Pt$_{2}$Sn$_{3}$ (P6$_{3}$/mmc, no. 194), substitutional rhenium impurity at the tin site (6-fold site), 16.7% Re by DFT (PBEsol) -> lattice parameter a 4.333 angstrom, unit-cell edge length c 12.58 angstrom, average distance from the dopant site to its 6 nearest neighbors 2.818 angstrom, atomic volume change ΔΩ/Ω0 -4.204 %
VCr (Fd-3m) by DFT (r2SCAN) -> lattice parameter a 5.791 angstrom, density ρ 7.042 g/cm³, mean nearest-neighbor separation 2.508 angstrom, minimum atomic pair distance r_min 2.508 angstrom
RuRh₄Al₅ (P4/mmm), point defect Ag(Ru), on 1 of 4 sublattice sites by DFT (r2SCAN) -> lattice parameter a 2.987 angstrom, unit-cell edge length c 14.91 angstrom, average distance from the dopant site to its 8 nearest neighbors 2.651 angstrom, atomic volume change ΔΩ/Ω0 0.740 %
PrCo₂B₂ (I4/mmm) by DFT (PBEsol) -> lattice parameter a 3.528 angstrom, unit-cell edge length c 9.552 angstrom, density ρ 7.834 g/cm³, mean nearest-neighbor separation 2.167 angstrom, minimum atomic pair distance r_min 1.983 angstrom; vs experiment: a = 3.599 Å (298 K)
Cd₈S₇Se (Pmm2) by DFT (r2SCAN) -> lattice parameter a 4.180 angstrom, cell parameter along the b axis 8.362 angstrom, unit-cell edge length c 11.81 angstrom
Ca₅Ir₃O₁₂ (P-62m), point defect In(Ir), on 1 of 6 sublattice sites by DFT (r2SCAN) -> lattice parameter a 9.400 angstrom, unit-cell edge length c 3.218 angstrom, average distance from the dopant site to its 6 nearest neighbors 2.170 angstrom, atomic volume change ΔΩ/Ω0 1.361 %
In2AlN3 (P3m1), C substituting for N (site 2 of 6), 1 in 18 by DFT (r2SCAN) -> lattice parameter a 3.387 angstrom, unit-cell edge length c 16.78 angstrom, average distance from the dopant site to its 4 nearest neighbors 2.141 angstrom, atomic volume change ΔΩ/Ω0 0.326 %
Y₂VIr₃ (R-3m), point defect Mo(V), on 1 of 4 sublattice sites by DFT (r2SCAN) -> lattice parameter a 5.560 angstrom, unit-cell edge length c 12.01 angstrom, average distance from the dopant site to its 6 nearest neighbors 2.598 angstrom, atomic volume change ΔΩ/Ω0 0.788 %
Ru2IrNiAl4 (R-3m) by DFT (r2SCAN) -> lattice parameter a 4.179 angstrom, unit-cell edge length c 20.45 angstrom
TiNb (I4/mmm) by DFT (r2SCAN) -> lattice parameter a 4.653 angstrom, unit-cell edge length c 12.97 angstrom, density ρ 6.660 g/cm³, mean nearest-neighbor separation 2.816 angstrom, minimum atomic pair distance r_min 2.796 angstrom
LiNbO3-type nickel titanium oxide, point defect Cu(Ni), on 1 of 8 sublattice sites by DFT (r2SCAN) (remark: not the ground state; doubtful) -> lattice parameter a 5.011 angstrom, unit-cell edge length c 13.81 angstrom, average distance from the dopant site to its 6 nearest neighbors 2.082 angstrom, atomic volume change ΔΩ/Ω0 0.149 %
Sr₂ZnGa₄Al₃ (P-4m2) by DFT (r2SCAN) -> lattice parameter a 4.370 angstrom, unit-cell edge length c 10.96 angstrom
Zr₆S₃Se₈Cl, two-dimensional crystal, close dopant pair by DFT (PBEsol) -> lattice parameter a 12.74 angstrom, cell parameter along the b axis 22.12 angstrom, vertical distance between the top and bottom atoms 3.357 angstrom, shortest Cl–Cl distance 3.578 angstrom
AcOH (F-43m), S substituting for O, 1 in 8 by DFT (r2SCAN) -> lattice parameter a 6.005 angstrom, average distance from the dopant site to its 4 nearest neighbors 2.767 angstrom, atomic volume change ΔΩ/Ω0 5.399 %
BaRuPF (P4/nmm) by DFT (r2SCAN) -> lattice parameter a 4.090 angstrom, unit-cell edge length c 9.329 angstrom, density ρ 6.137 g/cm³, mean nearest-neighbor separation 2.471 angstrom, average distance d_avg from P to the 4 nearest atoms 2.333 angstrom
CdZn₃Se₂Te₂ (P3m1) by DFT (r2SCAN) -> lattice parameter a 4.223 angstrom, unit-cell edge length c 14.05 angstrom
Zr₃TiO₈ (P-43m), point defect N(O) (4-fold site), with 6.25% nitrogen by DFT (r2SCAN) -> lattice parameter a 5.090 angstrom, average nearest-neighbor distance at the doped site 1.880 angstrom, atomic volume change ΔΩ/Ω0 0.707 %
Cu₃SbS₄ (P-43m), point defect As(S), with 6.25% arsenic by DFT (r2SCAN) -> lattice parameter a 5.383 angstrom, average distance from the dopant site to its 4 nearest neighbors 2.399 angstrom, atomic volume change ΔΩ/Ω0 0.692 %
silicon ditelluride (SiTe₂), point defect Al(Si) in a sheet, on 1 of 8 sublattice sites by DFT (r2SCAN) -> lattice parameter a 6.827 angstrom, cell parameter along the b axis 8.633 angstrom, vertical distance between the top and bottom atoms 4.014 angstrom, average distance from the dopant site to its 4 nearest neighbors 2.625 angstrom, per-atom area change ΔA/A0 -2.865 %
In₇GaAs₄Sb₄ (Pm), point defect P(As) (site 4 of 4), on 1 of 8 sublattice sites by DFT (r2SCAN) -> lattice parameter a 7.691 angstrom, cell parameter along the b axis 4.426 angstrom, unit-cell edge length c 14.72 angstrom, average distance from the dopant site to its 4 nearest neighbors 2.593 angstrom, atomic volume change ΔΩ/Ω0 -0.623 %
Hf₂TiRh₂NiAl₃ (Amm2) by DFT (r2SCAN) -> lattice parameter a 3.179 angstrom, cell parameter along the b axis 12.40 angstrom, unit-cell edge length c 7.203 angstrom
Ti₄CrCN₄ (C2/m) by DFT (PBEsol) (remark: not the ground state) -> lattice parameter a 9.809 angstrom, cell parameter along the b axis 2.975 angstrom, unit-cell edge length c 7.237 angstrom
orthorhombic monopotassium phosphate, point defect As(P), on 1 of 4 sublattice sites by hybrid DFT (HSE06) -> lattice parameter a 10.69 angstrom, cell parameter along the b axis 10.82 angstrom, unit-cell edge length c 7.083 angstrom, average distance from the dopant site to its 4 nearest neighbors 1.691 angstrom, atomic volume change ΔΩ/Ω0 2.049 %
MnAgZn (P4/nmm) by DFT (PBEsol) -> lattice parameter a 2.779 angstrom, unit-cell edge length c 10.44 angstrom, density ρ 9.398 g/cm³, mean nearest-neighbor separation 2.532 angstrom, minimum atomic pair distance r_min 2.277 angstrom
Pt₄S₃Se₄Te (Cm) by r²SCAN+rVV10 -> lattice parameter a 22.23 angstrom, cell parameter along the b axis 3.694 angstrom, unit-cell edge length c 6.393 angstrom
Ti7Sn4 (C2/m), Cd substituting for Sn (10-fold site), 1 in 12 by DFT (r2SCAN) -> lattice parameter a 9.877 angstrom, cell parameter along the b axis 5.706 angstrom, unit-cell edge length c 8.082 angstrom, average distance from the dopant site to its 10 nearest neighbors 2.849 angstrom, atomic volume change ΔΩ/Ω0 -0.126 %
rubidium nickel tribromide (RbNiBr₃) (P6₃/mmc) by hybrid DFT (HSE06) (remark: not the ground state) -> lattice parameter a 7.461 angstrom, unit-cell edge length c 6.306 angstrom, density ρ 4.194 g/cm³, mean nearest-neighbor separation 2.799 angstrom, minimum atomic pair distance r_min 2.566 angstrom; vs experiment: a = 7.268, c = 6.208 Å (2H-BaNiO3 type)
Zn7S6Se (Cm) by DFT (r2SCAN) -> lattice parameter a 12.73 angstrom, cell parameter along the b axis 3.840 angstrom, unit-cell edge length c 11.51 angstrom
zinc tungsten oxide (ZnWO₄) (P2/c) by DFT (r2SCAN) -> lattice parameter a 4.682 angstrom, cell parameter along the b axis 5.730 angstrom, unit-cell edge length c 4.935 angstrom; vs experiment: a = 4.684, b = 5.71, c = 4.922 Å (monoclinic wolframite, powder, diffraction, on the paper's own axes)
Mo2SeTe3 (P1), I substituting for Se (site 1 of 2), 1 in 4 by r²SCAN+rVV10 -> lattice parameter a 3.502 angstrom, cell parameter along the b axis 6.060 angstrom, unit-cell edge length c 14.48 angstrom, average distance from the dopant site to its 3 nearest neighbors 2.763 angstrom, atomic volume change ΔΩ/Ω0 1.549 %
Ga₄AlP₄As (I-4m2) by DFT (r2SCAN) -> lattice parameter a 3.891 angstrom, unit-cell edge length c 27.46 angstrom
KNaTl2O2 (Cm) by hybrid DFT (HSE06) -> lattice parameter a 12.93 angstrom, cell parameter along the b axis 3.573 angstrom, unit-cell edge length c 6.091 angstrom, density ρ 6.179 g/cm³, mean nearest-neighbor separation 2.398 angstrom, conventional unit-cell parameter β 106.1 deg